DFT results

1. SnAgPd$_2$ [P$\bar{6}$m2, #187]: GGA-PBEsol volume 19.0 Å³/atom
2. cubic mercury difluoride: GGA-PBEsol computed minimum direct energy gap 0.765 eV
3. ordered Hf$_{0.5}$Ti$_{1.5}$AlC [P3m1, #156]: GGA-PBEsol ΔE$_f$ -0.73 eV per atom
4. ordered Sc$_{0.5}$Ga$_{0.5}$N [R$\bar{3}$m, #166]: PET-OMat-S (machine-learned potential) ΔE$_f$ -0.98 eV per atom
5. epsilon-Ti2N [P42/mnm], +2.4% biaxial strain in the (001) plane: GGA-PBEsol volume 12.5 Å³/atom [experiment: unstrained Ti2N (P42/mnm): volume 12.37 Å³/atom (diffraction)]
6. anatase-type ZrO2 [I41/amd]: LDA volume 13.7 Å³/atom [experiment: ZrO2 (P21/c): volume 11.74 Å³/atom (diffraction)]
7. Al2GaP2As [I-4m2]: GGA-PBEsol hole effective mass (harmonic mean over directions) 0.257 m₀, modulus of rigidity (Hill average) 45.32 GPa, Young's modulus E in the Hill approximation 114.6 GPa, second-order elastic constant C$_{11}$ 150.3 GPa, second-order elastic constant C$_{12}$ 31.95 GPa
8. spinel dimagnesium silicate, +2.4% uniaxial strain along [001]: GGA-PBEsol computed band gap E$_g$ 4.76 eV [experiment: unstrained Mg2SiO4 (forsterite, Pnma): band gap 8.7 eV (300 K, normal-incidence specular reflectance)]
9. CoCuAl3 [P3m1]: r²SCAN bulk modulus K 136 GPa
10. CuPtRuNb [P4mm, #99]: GGA-PBEsol second-order elastic constant C$_{13}$ 165.2 GPa, second-order elastic constant C$_{33}$ 431.4 GPa, second-order elastic constant C$_{44}$ 88.49 GPa, polarization-averaged intraband plasma energy 3.015 eV, basal-plane Drude plasma energy ħω_p 2.890 eV, c-axis Drude plasma frequency 3.251 eV
11. Ba$_4$SeO$_3$ [Pm$\bar{3}$m, #221]: GGA-PBE hole effective mass (harmonic mean over directions) 1.199 m₀, modulus of rigidity (Hill average) 30.10 GPa, Young's modulus E in the Hill approximation 75.63 GPa, maximum zone-centre phonon frequency ω$_{max}$ of the modelled cell 211.7 cm^-1, Poisson's ratio (Voigt–Reuss–Hill average) 0.257, polycrystalline longitudinal elastic wave velocity v$_l$ 4.156 km s⁻¹
12. Ni$_3$Ta [I4/mmm, #139], on the lattice of TaGa3: GGA-PBEsol DOS within ~0.2 eV of E$_F$ 0.544 states/eV per atom, mean Fermi speed 3.425 10⁵ m/s, maximum local spin moment 0.000 μB, polarization-averaged intraband plasma energy 3.639 eV, basal-plane Drude plasma energy ħω_p 4.015 eV, c-axis Drude plasma frequency 2.735 eV
13. YScIn2N4 [R3m]: GGA-PBEsol static k value 43.9
14. rock-salt LaTe [Fm-3m]: r²SCAN DOS within ~0.2 eV of E$_F$ 0.694 states/eV per atom, mean Fermi speed 6.481 10⁵ m/s, modulus of rigidity (Hill average) 23.13 GPa, Young's modulus E in the Hill approximation 61.26 GPa, second-order elastic constant C$_{11}$ 144.9 GPa, second-order elastic constant C$_{12}$ 14.71 GPa
15. AlIrRuTi [F$\bar{4}$3m, #216]: WC (remark: doubtful: the gap is so narrow that the bands may be crossed or inverted) computed minimum direct energy gap 0.365 eV
16. NiZr$_2$ [I4/mcm, #140]: r²SCAN ΔE$_f$ -0.31 eV per atom [experiment: formation enthalpy -93.5 kJ/mol (by direct synthesis calorimetry)]
17. Tl2SiF6 [Fm-3m]: GGA-PBEsol lowest q = 0 optical phonon frequency ν$_{opt}$ (minus sign if imaginary) 43.78 cm^-1
18. Cu$_3$Pt [Pmmm, #47]: PET-MAD-S 1.6 (machine-learned potential) ΔE$_f$ -0.10 eV per atom [experiment: Cu3Pt (Pm-3m): formation enthalpy -43.2 kJ/mol]
19. B3 zinc monoxide, -1.2% biaxial strain in the (001) plane: GW (G₀W₀@LDA) computed minimum direct energy gap 2.146 eV [experiment: unstrained ZnO (zinc blende, F-43m): band gap 3.27 eV]
20. rocksalt barium monoselenide [Fm$\bar{3}$m, #225], +1% biaxial strain in the (001) plane: r2SCAN+D4 volume 37.0 Å³/atom [experiment: unstrained BaSe (Fm-3m): volume 35.94 Å³/atom (diffraction)]
21. L10 ZnPt: GGA-PBE resistivity–mean free path product in the basal plane 12.56 10⁻¹⁶ Ω m², ρλ along the c-axis 7.748 10⁻¹⁶ Ω m²
22. Hf2NbC2N [I4mm]: GGA-PBEsol crystallographic density D$_x$ 11.72 g cm⁻³, mean nearest-neighbour (NN) spacing 2.244 Å, unit-cell edge length a 3.184 Å, lattice parameter c 13.64 Å, ⟨d$_{NN}$⟩ (Nb site, 6-fold coordination) 2.258 Å
23. W7Mo [P-4m2]: PET-MAD-S 1.6 (machine-learned potential) volume 16.1 Å³/atom
24. ordered W$_{0.5}$Mo$_{0.5}$N [Pmm2, #25]: GGA-PBEsol Poisson's ratio (Voigt–Reuss–Hill average) 0.312, polycrystalline longitudinal elastic wave velocity v$_l$ 6.902 km s⁻¹, isotropic aggregate V$_S$ 3.610 km s⁻¹, elastic-constant Debye temperature T$_D$ 558.2 K
25. PtTe2 [P-3m1]: GGA-PBEsol DOS within ~0.2 eV of E$_F$ 0.412 states/eV per atom, mean Fermi speed 5.823 10⁵ m/s, modulus of rigidity (Hill average) 39.49 GPa, Young's modulus E in the Hill approximation 99.17 GPa, second-order elastic constant C$_{11}$ 166.1 GPa, second-order elastic constant C$_{12}$ 55.17 GPa
26. NaKTe [P4/nmm, #129]: GGA-PBEsol orientationally averaged refractive index in the long-wavelength limit 2.092
27. AlMoWNi [F$\bar{4}$3m, #216]: r²SCAN (remark: doubtful: a missing or small moment may come from starting with too little spin, or none) ρ(300 K) 25.7 μΩ·cm
28. zinc telluride, +1.6% biaxial strain in the (001) plane: r²SCAN computed band gap E$_g$ 1.63 eV [experiment: unstrained ZnTe (zincblende, F-43m): band gap 2.3 eV]
29. AlLiGe [I4$_1$md, #109]: GGA-PBEsol volume 20.3 Å³/atom [experiment: AlLiGe (F-43m): volume 17.81 Å³/atom (293 K, diffraction)]
30. ordered Cd$_{0.5}$Mg$_{0.5}$Se [P3m1, #156]: GGA-PBEsol modulus of rigidity (Hill average) 14.42 GPa, Young's modulus E in the Hill approximation 39.45 GPa, second-order elastic constant C$_{11}$ 70.74 GPa, second-order elastic constant C$_{12}$ 42.86 GPa, second-order elastic constant C$_{13}$ 36.22 GPa
31. aluminium nitride, -1.5% biaxial strain in the (0001) plane: LDA hole effective mass (harmonic mean over directions) 0.802 m₀, energy difference ΔE with respect to the unstrained lattice 7.538 meV atom⁻¹, ⟨σ$_∥$⟩ (tension positive) -7.537 GPa
32. gold [I4/mmm, #139]: GGA-PBEsol basal-plane resistivity due to electron-phonon scattering at 300 K 2.398 μΩ·cm, c-axis ρ$_e$-ph at 300 K 2.357 μΩ·cm, electron-phonon mass enhancement parameter λ 0.164, electronic MFP λ$_e$ (T = 300 K) 36.44 nm [experiment: Au (Fm-3m): resistivity 2.4 μΩ cm (300 K), resistivity 2.2 μΩ cm (bulk value), electron–phonon coupling constant 0.13 (femtosecond pump-probe reflectivity)]